Simulation summary

| compound | symmetry | system | theory | remark | result | expt. |
|---|---|---|---|---|---|---|
| tetragonal WCaO$_4$ | I4$_1$/a | +0.75% biaxial strain in the (001) plane | r²SCAN | - | cell length a 5.282 Å; c 11.28 Å; mass density 6.076 g/cm3; average nearest-neighbor distance 1.897 Å; distance from oxygen to the closest atom in its first coordination shell 1.790 Å; maximum first-shell bond length around oxygen 1.790 Å | unstrained WCaO4 (scheelite, I41/a): a = 5.24, c = 11.38 Å, density = 6.11 g/cm³ |
| tetragonal CuWTi$_2$ | P4/mmm | - | r²SCAN | - | cell length a 3.180 Å; c 6.029 Å; mass density 9.345 g/cm3; average nearest-neighbor distance 2.701 Å | - |
| Cu2HgGeTe2SSe | Cm | +2.4% uniaxial strain along [001] | r²SCAN | - | cell length a 8.363 Å; b-axis length 8.363 Å; c 7.200 Å; mass density 6.299 g/cm3; average nearest-neighbor distance 2.433 Å; distance from germanium to the closest atom in its first coordination shell 2.301 Å | - |
| Ba6Sr2MgCa3 | Imm2 | - | r²SCAN | - | cell length a 6.640 Å; b-axis length 20.05 Å; c 9.492 Å; mass density 3.005 g/cm3; average nearest-neighbor distance 3.955 Å; distance from magnesium to the closest atom in its first coordination shell 3.824 Å | - |
| orthorhombic AlHf$_2$Si$_2$ | Immm | -1.6% biaxial strain in the (010) plane | r²SCAN | - | cell length a 3.784 Å; b-axis length 5.652 Å; c 7.631 Å; mass density 8.956 g/cm3; average nearest-neighbor distance 2.550 Å; distance from hafnium to the closest atom in its first coordination shell 2.746 Å | - |
| trigonal CrHfC | P3m1 | - | r²SCAN | - | cell length a 3.117 Å; c 4.810 Å; mass density 9.948 g/cm3; average nearest-neighbor distance 2.107 Å | - |
| alpha-Bi2O3 | P21/c | - | r²SCAN | - | cell length a 5.868 Å; b-axis length 8.224 Å; c 7.515 Å; mass density 9.266 g/cm3; average nearest-neighbor distance 2.151 Å; angle β between the conventional lattice vectors a and c 112.9 ° | a = 5.849, b = 8.164, c = 7.504 Å (alpha, monoclinic, 300 K, synchrotron powder XRD, on the paper's own axes), density = 9 g/cm³ (bismite) |
| tetragonal Zn$_3$S$_2$Se | P-4m2 | - | r²SCAN | - | cell length a 3.878 Å; c 16.42 Å; mass density 4.562 g/cm3; average nearest-neighbor distance 2.366 Å | - |
| Fe2Pt3Ni | C2/m | - | r²SCAN | - | cell length a 8.235 Å; b-axis length 3.882 Å; c 5.309 Å; mass density 15.26 g/cm3; average nearest-neighbor distance 2.627 Å; angle β between the conventional lattice vectors a and c 104.3 ° | - |
| tetragonal TaTlK$_2$Se$_4$ | I-42m | - | HSE06 | - | cell length a 8.116 Å; c 8.005 Å; mass density 4.909 g/cm3; average nearest-neighbor distance 2.739 Å; mean interatomic distance between potassium and its 4 nearest neighbouring atoms 3.345 Å | - |
| trigonal ordered Sn$_{0.125}$Si$_{0.375}$Ge$_{0.5}$ | P3m1 | at 1.5 GPa | r²SCAN | - | cell length a 3.986 Å; c 13.17 Å; mass density 4.523 g/cm3; average nearest-neighbor distance 2.425 Å; distance from silicon to the closest atom in its first coordination shell 2.396 Å; maximum first-shell bond length around silicon 2.586 Å | - |
| C49 HfSi2 | Cmcm | at 8 GPa | r²SCAN | - | cell length a 3.603 Å; b-axis length 14.19 Å; c 3.596 Å; mass density 8.475 g/cm3; average nearest-neighbor distance 2.520 Å; distance from hafnium to the closest atom in its first coordination shell 2.643 Å | HfSi2 (Cmcm): a = 3.677, b = 14.55, c = 3.649 Å (X-ray diffraction, on the paper's own axes); HfSi2 (Cmcm) at ambient pressure: density = 8.04 g/cm³ |
| tetragonal AuLa$_2$LiO$_2$Se$_2$ | P-4m2 | - | r²SCAN | - | cell length a 4.124 Å; c 9.112 Å; mass density 7.198 g/cm3; average nearest-neighbor distance 2.525 Å | - |
| ideal beta-cristobalite GeO$_2$ | Fd-3m | - | r²SCAN | - | cell length a 7.918 Å; mass density 2.800 g/cm3; average nearest-neighbor distance 1.714 Å; mean interatomic distance between germanium and its 4 nearest neighbouring atoms 1.714 Å | GeO2 (α): density = 6.239 g/cm³ |
| tetragonal SnMnSr$_2$O$_6$ | I4/m | +1.2% biaxial strain in the (001) plane | HSE06 | - | cell length a 5.574 Å; c 7.835 Å; mass density 6.069 g/cm3; average nearest-neighbor distance 2.058 Å; distance from oxygen to the closest atom in its first coordination shell 1.888 Å; maximum first-shell bond length around oxygen 2.056 Å | - |
| orthorhombic Sn$_2$Pb$_2$S$_3$Te | Amm2 | - | rVV10 | - | cell length a 8.718 Å; b-axis length 4.271 Å; c 12.11 Å; mass density 6.449 g/cm3; average nearest-neighbor distance 2.770 Å | - |
| monoclinic In$_6$AsP$_2$Sb$_3$ | C2/m | - | r²SCAN | - | cell length a 6.989 Å; b-axis length 12.10 Å; c 7.400 Å; mass density 6.659 g/cm3; average nearest-neighbor distance 2.835 Å; angle β between the conventional lattice vectors a and c 108.3 ° | - |
| Cs2CaMgBi2 | P-4m2 | - | r²SCAN | - | cell length a 5.264 Å; c 9.097 Å; mass density 4.929 g/cm3; average nearest-neighbor distance 3.436 Å | - |
| Ge3SiO8 | P2/m | - | r²SCAN | - | cell length a 4.354 Å; b-axis length 2.827 Å; c 8.726 Å; mass density 5.783 g/cm3; average nearest-neighbor distance 1.835 Å; angle β between the conventional lattice vectors a and c 90.36 ° | - |
| trigonal GaInSTe | P-3m1 | -0.5% biaxial strain in the (0001) plane | r2SCAN+D3(BJ) | - | cell length a 3.931 Å; c 16.68 Å; mass density 5.120 g/cm3; average nearest-neighbor distance 2.565 Å; distance from indium to the closest atom in its first coordination shell 2.608 Å; maximum first-shell bond length around indium 2.766 Å | - |
| tetragonal Al$_2$CO | P-4m2 | +1% biaxial strain in the (001) plane | r²SCAN | - | cell length a 3.305 Å; c 4.074 Å; mass density 3.058 g/cm3; average nearest-neighbor distance 1.931 Å; distance from oxygen to the closest atom in its first coordination shell 1.962 Å; maximum first-shell bond length around oxygen 1.962 Å | unstrained Al2CO (wurtzite type, P63mc): density = 3.09 g/cm³ (X-ray density, x-ray diffraction) |
| tetragonal TaTiGe | P4/nmm | - | r²SCAN | - | cell length a 3.634 Å; c 7.330 Å; mass density 10.34 g/cm3; average nearest-neighbor distance 2.634 Å | - |
| monoclinic SnAu$_3$Cu$_2$ | C2/m | - | PBEsol | doubtful | cell length a 8.743 Å; b-axis length 3.961 Å; c 5.810 Å; angle β between the conventional lattice vectors a and c 105.6 ° | - |
| hexagonal SrHOI | P6$_3$mc | -3% biaxial strain in the (0001) plane | r²SCAN | - | cell length a 4.149 Å; c 11.70 Å; mass density 4.409 g/cm3; average nearest-neighbor distance 1.866 Å; distance from iodine to the closest atom in its first coordination shell 3.045 Å; maximum first-shell bond length around iodine 3.840 Å | - |